At the r2SCAN meta-GGA level, ordered Mg0.5Zn0.5Se (Cm, #8) shows a ρ of 4.198 g/cm3, a ⟨dNN⟩ of 2.485 Å, an a of 7.120 Å, a lattice parameter b of 12.32 Å, a lattice parameter c of 6.697 Å and a conventional unit cell angle β of 90.01 degrees.
According to DFT (PBE), Mg14AlCd (P-6m2, #187) has a ρ of 2.248 g/cm3, a ⟨dNN⟩ of 3.118 Å, an a of 6.337 Å, a lattice parameter c of 10.19 Å and a ⟨d⟩ from the Cd site to its 12 NNs of 3.159 Å.
At the DFT (PBE) level, cubic perovskite SrNbO3 (Pm-3m, #221) (-1.5% uniaxial strain along [110]) shows a ρ of 5.690 g/cm3, a ⟨dNN⟩ of 2.187 Å, a min. O–1NN distance of 2.024 Å, a longest O bond length in the first coordination shell of 2.036 Å and an average transverse strain of 0.503 %.
At the r2SCAN meta-GGA level, cubic ZnS shows a ρ of 4.140 g/cm3, a ⟨dNN⟩ of 2.333 Å, an a of 5.387 Å and a ⟨d⟩ from the S site to its 4 NNs of 2.333 Å. As measured, it has a density of 4.088 g/cm³ (sphalerite, at STP) and a = 5.42 Å (β).
At the DFT (PBE) level, TiCrO2 (P-3m1, #164) (remark: doubtful) shows a ρ of 5.310 g/cm3, a ⟨dNN⟩ of 2.160 Å, an a of 2.953 Å, a lattice parameter c of 5.462 Å and a ⟨d⟩ from the O site to its 6 NNs of 2.185 Å.
According to DFT (PBEsol), Sn3N4 (P31c, #159) has a ρ of 5.789 g/cm3, a ⟨dNN⟩ of 2.030 Å, an a of 9.105 Å, a lattice parameter c of 6.588 Å and a ⟨d⟩ from the Sn site to its 4 NNs of 2.041 Å. Experimentally, Sn3N4 (γ, spinel, Fd-3m) has a density of 7.42 g/cm³.
According to DFT (PBE), WNbO4 (P-421m, #113) has a ρ of 8.038 g/cm3, a ⟨dNN⟩ of 2.012 Å, an a of 4.968 Å, a lattice parameter c of 5.704 Å and a ⟨d⟩ from the Nb site to its 6 NNs of 2.091 Å.
According to DFT (PBE), FeB-type HfSi has a ρ of 10.00 g/cm3, a ⟨dNN⟩ of 2.590 Å, an a of 6.898 Å, a lattice parameter b of 3.792 Å, a lattice parameter c of 5.245 Å and a ⟨d⟩ from the Hf site to its 7 NNs of 2.758 Å. Experimentally, it has a density of 10.28 g/cm³ (X-ray) and a = 6.889, b = 3.772, c = 5.223 Å (diffraction, on the paper's own axes).
According to DFT (PBEsol), CSi2 (Imm2, #44) has a ρ of 2.941 g/cm3, a ⟨dNN⟩ of 1.976 Å, an a of 3.188 Å, a lattice parameter b of 10.09 Å, a lattice parameter c of 4.788 Å and a ⟨d⟩ from the C site to its 4 NNs of 1.921 Å.
At the DFT (PBE) level, Al4Ga4P5As3 (Cm, #8) shows a ρ of 3.639 g/cm3, a ⟨dNN⟩ of 2.404 Å, an a of 13.70 Å, a lattice parameter b of 7.910 Å, a lattice parameter c of 6.846 Å and a conventional unit cell angle β of 109.4 degrees.
According to rev-vdW-DF2, PbGeO2 (Cm, #8) has a ρ of 7.485 g/cm3, a ⟨dNN⟩ of 2.094 Å, an a of 4.924 Å, a lattice parameter b of 4.828 Å, a lattice parameter c of 11.67 Å and a conventional unit cell angle β of 94.11 degrees.
According to DFT-LDA, Ti2NbN3 (C2/m, #12) (C2/m order with 44% unlike pairs) has a ρ of 6.696 g/cm3, a ⟨dNN⟩ of 2.099 Å, an a of 15.55 Å, a lattice parameter b of 2.993 Å, a lattice parameter c of 5.210 Å and a conventional unit cell angle β of 109.4 degrees.
At the DFT (PBE) level, Zr4Co7Ge6 (Im-3m, #229) (-0.5% uniaxial strain along [001]) shows a ρ of 8.254 g/cm3, a ⟨dNN⟩ of 2.516 Å, a min. Zr–1NN distance of 2.781 Å, a longest Zr bond length in the first coordination shell of 2.841 Å and an average transverse strain of 0.158 %.
At the DFT (PBEsol) level, ScNbN2Br2 (P-6m2, #187) shows a ρ of 5.053 g/cm3, a ⟨dNN⟩ of 2.191 Å, an a of 3.417 Å, a lattice parameter c of 10.58 Å and a ⟨d⟩ from the Br site to its 3 NNs of 2.657 Å.
According to r2SCAN meta-GGA, TaSi3C4 (P3m1, #156) has a ρ of 5.769 g/cm3, a ⟨dNN⟩ of 1.926 Å, an a of 3.138 Å, a lattice parameter c of 21.14 Å and a ⟨d⟩ from the Ta site to its 4 NNs of 2.061 Å.
At the DFT (PBEsol) level, CuCd3Zn4O8 (Cm, #8) shows a ρ of 6.256 g/cm3, a ⟨dNN⟩ of 2.001 Å, an a of 11.97 Å, a lattice parameter b of 6.650 Å, a lattice parameter c of 5.272 Å and a conventional unit cell angle β of 90.62 degrees.
According to DFT (PBE), fcc Fe (Fm-3m, #225) (remark: not the ground state) has a ρ of 8.795 g/cm3, a ⟨dNN⟩ of 2.461 Å, an a of 3.481 Å and a ⟨d⟩ from the Fe site to its 12 NNs of 2.461 Å. Experimentally, it has a density of 7.65 g/cm³ (γ, fcc, high-temperature phase) and a = 3.647 Å (γ, fcc, above 912 C).
At the DFT-LDA level, MnMo (Pm-3m, #221) shows a ρ of 9.939 g/cm3, a ⟨dNN⟩ of 2.539 Å, an a of 2.932 Å and a ⟨d⟩ from the Mo site to its 8 NNs of 2.539 Å.
At the PBE+D3(BJ) level, WSeTe (P3m1, #156) shows a ρ of 9.717 g/cm3, a ⟨dNN⟩ of 2.615 Å, an a of 3.388 Å, a lattice parameter c of 26.85 Å and a ⟨d⟩ from the W site to its 6 NNs of 2.629 Å.
According to DFT (PBEsol), chalcopyrite CuAlSe2 has a ρ of 4.833 g/cm3, a ⟨dNN⟩ of 2.398 Å, an a of 5.562 Å, a lattice parameter c of 11.04 Å and a ⟨d⟩ from the Se site to its 4 NNs of 2.402 Å. As measured, CuAlSe2 (I-42d) has a density of 4.7 g/cm³ (chalcopyrite) and a = 5.606, c = 10.9 Å (powder).
At the DFT (PBEsol) level, RuCoNiGe6 (P3m1, #156) shows a ρ of 7.836 g/cm3, a ⟨dNN⟩ of 2.431 Å, an a of 4.004 Å, a lattice parameter c of 9.987 Å and a mean first-shell distance ⟨R⟩ for the Ge site of 2.662 Å.
According to DFT (PBEsol), CaCr2O4 (Fd-3m) (spins alternating (001) planes) has a ρ of 4.537 g/cm3 and a ⟨dNN⟩ of 2.008 Å. In experiments on CaCr2O4 (phase not stated), the density is 4.8 g/cm³ (pycnometry).
At the PBE+D3(BJ) level, Al2PBr (R3m, #160) shows a ρ of 2.673 g/cm3, a ⟨dNN⟩ of 2.486 Å, an a of 3.884 Å, a lattice parameter c of 23.51 Å and a mean first-shell distance ⟨R⟩ for the Al site of 2.523 Å.
At the r2SCAN meta-GGA level, Ti3NbSi2Ge2 (Pmmm, #47) shows a ρ of 5.834 g/cm3, a ⟨dNN⟩ of 2.607 Å, an a of 3.641 Å, a lattice parameter b of 4.561 Å, a lattice parameter c of 7.505 Å and a ⟨d⟩ from the Nb site to its 12 NNs of 2.839 Å.